Simulation summary

According to LAK, the (010) surface of Ga3Al3As3Bi2Sb in Cm (12.8 Å film) has a calculated minimum direct energy gap of 1.074 eV.

At the DFT-HSE06 level, the (11-20) surface of SnSi3C4 in P3m1 (6.4 Å film) shows a calculated minimum direct energy gap of 1.700 eV.

At the DFT (LDA) level, a sheet of WMoSe4 in Pmmn, No. 59 (1 ML) shows a calculated minimum direct energy gap of 1.510 eV. Measurements on bulk WMoSe4 (alloy, P63/mmc) find a smallest direct gap of 1.6 eV (80 K, reflectance).

At the HSE06@PBE level, Lu2Si2O7 in C2/m shows a calculated minimum direct energy gap of 6.667 eV. As measured, Lu2Si2O7 (C2/m) has an optical gap of 7.15 eV (10 K, exciton peak in synchrotron VUV luminescence excitation).

According to HSE06@PBE, a (010)-oriented surface of MgZn2S3 in Cc, No. 9 (17.2 Å thick film) has a calculated minimum direct energy gap of 3.908 eV.

At the HSE06@PBE level, a (100)-oriented surface of Ga2AlAsSb2 in Imm2, No. 44 (4.3 Å thick film) shows a calculated minimum direct energy gap of 1.367 eV.

At the DFT-PBEsol level, a (110)-oriented surface of cubic AlP (9.7 Å thick film) shows a calculated minimum direct energy gap of 1.240 eV. In experiments on bulk AlP (cubic, F-43m), the smallest direct gap is 3.6 eV (4.2 K, at Γ point).

At the PBE0@PBE level, a (11-20) film of LiGaS2 (about 8 Å thick (on the ordered crystal's own axes), with O for the outermost S) shows a calculated minimum direct energy gap of 4.164 eV.

According to HSE06@PBE, a (100)-oriented surface of HfZrO4 in I-4m2, No. 119 (4.0 Å thick film) has a calculated minimum direct energy gap of 6.608 eV.

At the DFT-PBE level, a (100)-oriented surface of YAgTe2 in P-42_1m, No. 113 (6.9 Å thick film) shows a calculated minimum direct energy gap of 1.374 eV.

According to HSE06@PBE, Rb2SnF6 in P-3m1, No. 164 has a calculated minimum direct energy gap of 7.613 eV.

According to PBE0@PBE, WSSe in R3m, No. 160 has a calculated minimum direct energy gap of 2.975 eV. In experiments on WSSe (alloy, P63/mmc), the optical gap is 1.77 eV (1 layer, micro-photoluminescence peak).